Ga2Al2SbAs3 in R3m by GFN1-xTB (tight binding) => Voigt–Reuss–Hill shear modulus 25.76 GPa, modulus of elasticity (Hill average) 67.59 GPa, elastic constant C11 99.71 GPa, elastic constant C12 42.93 GPa, elastic constant C13 36.37 GPa, elastic constant C33 107.9 GPa
RbLi₂BaSe₄ in I4mm by PET-OMat-S (machine-learned potential) => Voigt–Reuss–Hill shear modulus 13.88 GPa, modulus of elasticity (Hill average) 36.08 GPa, elastic constant C11 63.53 GPa, elastic constant C12 22.51 GPa, elastic constant C13 14.84 GPa, elastic constant C33 44.79 GPa
TaMoCo6 in P4/mmm by MACE-MPA-0 (machine-learned potential) => Voigt–Reuss–Hill shear modulus 121.6 GPa, modulus of elasticity (Hill average) 309.8 GPa, elastic constant C11 352.8 GPa, elastic constant C12 173.8 GPa, elastic constant C13 165.2 GPa, elastic constant C33 342.1 GPa
Ge₃C₅ in P-43m by PET-OMAD-S (machine-learned potential) => Voigt–Reuss–Hill shear modulus 186.3 GPa, modulus of elasticity (Hill average) 435.7 GPa, elastic constant C11 414.8 GPa, elastic constant C12 122.1 GPa, elastic constant C44 219.0 GPa
L12 Ni₃Pt by EAM (force field) => Voigt–Reuss–Hill shear modulus 70.13 GPa, modulus of elasticity (Hill average) 189.4 GPa, elastic constant C11 263.0 GPa, elastic constant C12 185.1 GPa, elastic constant C44 103.9 GPa
Ag₂TaNbO₆ in P4/m by MACE-MPA-0 (machine-learned potential) => Voigt–Reuss–Hill shear modulus 78.78 GPa, modulus of elasticity (Hill average) 203.0 GPa, elastic constant C11 237.2 GPa, elastic constant C12 115.9 GPa, elastic constant C13 93.98 GPa, elastic constant C33 372.0 GPa
CdZnHf₄O₁₀ in Amm2 by MACE-MPA-0 (machine-learned potential) => Voigt–Reuss–Hill shear modulus 49.01 GPa, modulus of elasticity (Hill average) 131.1 GPa, Poisson's ratio (Hill) 0.338, longitudinal wave velocity of the polycrystalline aggregate 5.119 km s⁻¹, shear sound speed (polycrystalline) 2.534 km s⁻¹, Debye temperature derived from elastic moduli 348.9 K
Ti₂MoCN₂ in Imm2 by PET-OMAD-S (machine-learned potential) => Voigt–Reuss–Hill shear modulus 153.7 GPa, modulus of elasticity (Hill average) 387.3 GPa, Poisson's ratio (Hill) 0.260, longitudinal wave velocity of the polycrystalline aggregate 8.448 km s⁻¹, shear sound speed (polycrystalline) 4.809 km s⁻¹, Debye temperature derived from elastic moduli 747.5 K
rutile tin dioxide by PBEsol => Voigt–Reuss–Hill shear modulus 87.75 GPa, modulus of elasticity (Hill average) 228.2 GPa, elastic constant C11 228.8 GPa, elastic constant C12 161.3 GPa, elastic constant C13 142.9 GPa, elastic constant C33 402.8 GPa [observed: shear modulus = 101.8 GPa (rutile), Young's modulus = 263 GPa (298 K), C11 = 261.7 GPa (cassiterite (rutile structure), 298 K), C12 = 177 GPa (single crystal, ultrasonic pulse superposition), C13 = 155.5 GPa (single crystal), C33 = 449.6 GPa (cassiterite (rutile structure), 298 K)]
InGa₂P₃ in P3m1 by GFN1-xTB (tight binding) => Voigt–Reuss–Hill shear modulus 34.85 GPa, modulus of elasticity (Hill average) 89.87 GPa, elastic constant C11 120.4 GPa, elastic constant C12 46.55 GPa, elastic constant C13 42.01 GPa, elastic constant C33 138.7 GPa
InScAlN₃ in Cm by PET-OMAD-S (machine-learned potential) => Voigt–Reuss–Hill shear modulus 55.95 GPa, modulus of elasticity (Hill average) 149.2 GPa, Poisson's ratio (Hill) 0.334, longitudinal wave velocity of the polycrystalline aggregate 6.833 km s⁻¹, shear sound speed (polycrystalline) 3.415 km s⁻¹, Debye temperature derived from elastic moduli 482.6 K
Ga₃SbAs₂ in P3m1 by PBEsol+D3(BJ) (remark: doubtful) => Voigt–Reuss–Hill shear modulus 33.35 GPa, modulus of elasticity (Hill average) 85.47 GPa, elastic constant C11 111.7 GPa, elastic constant C12 49.19 GPa, elastic constant C13 33.17 GPa, elastic constant C33 132.1 GPa
Ta₃Nb₃C₂B₄ in P-3m1 by MACE-MPA-0 (machine-learned potential) => Voigt–Reuss–Hill shear modulus 188.5 GPa, modulus of elasticity (Hill average) 469.8 GPa, elastic constant C11 541.2 GPa, elastic constant C12 174.0 GPa, elastic constant C13 205.8 GPa, elastic constant C33 525.3 GPa
Hg₃S₂Te in I4/mmm by MACE-MPA-0 (machine-learned potential) => Voigt–Reuss–Hill shear modulus 17.60 GPa, modulus of elasticity (Hill average) 47.72 GPa, elastic constant C11 75.72 GPa, elastic constant C12 41.95 GPa, elastic constant C13 41.74 GPa, elastic constant C33 96.25 GPa
Ta₂Ti₂CN in Pm by MACE-MPA-0 (machine-learned potential) => Voigt–Reuss–Hill shear modulus 90.41 GPa, modulus of elasticity (Hill average) 237.8 GPa, Poisson's ratio (Hill) 0.315, longitudinal wave velocity of the polycrystalline aggregate 5.736 km s⁻¹, shear sound speed (polycrystalline) 2.981 km s⁻¹, Debye temperature derived from elastic moduli 420.7 K
B1 lead sulfide by PBE => Voigt–Reuss–Hill shear modulus 31.13 GPa, modulus of elasticity (Hill average) 78.57 GPa, elastic constant C11 130.6 GPa, elastic constant C12 17.14 GPa, elastic constant C44 20.34 GPa [observed: shear modulus = 31.9 GPa (galena, single crystal, 298 K), Young's modulus = 71.5 GPa (galena), C11 = 127 GPa (galena, single crystal, 298 K), C12 = 29.8 GPa (300 K), C44 = 23 GPa (300 K)]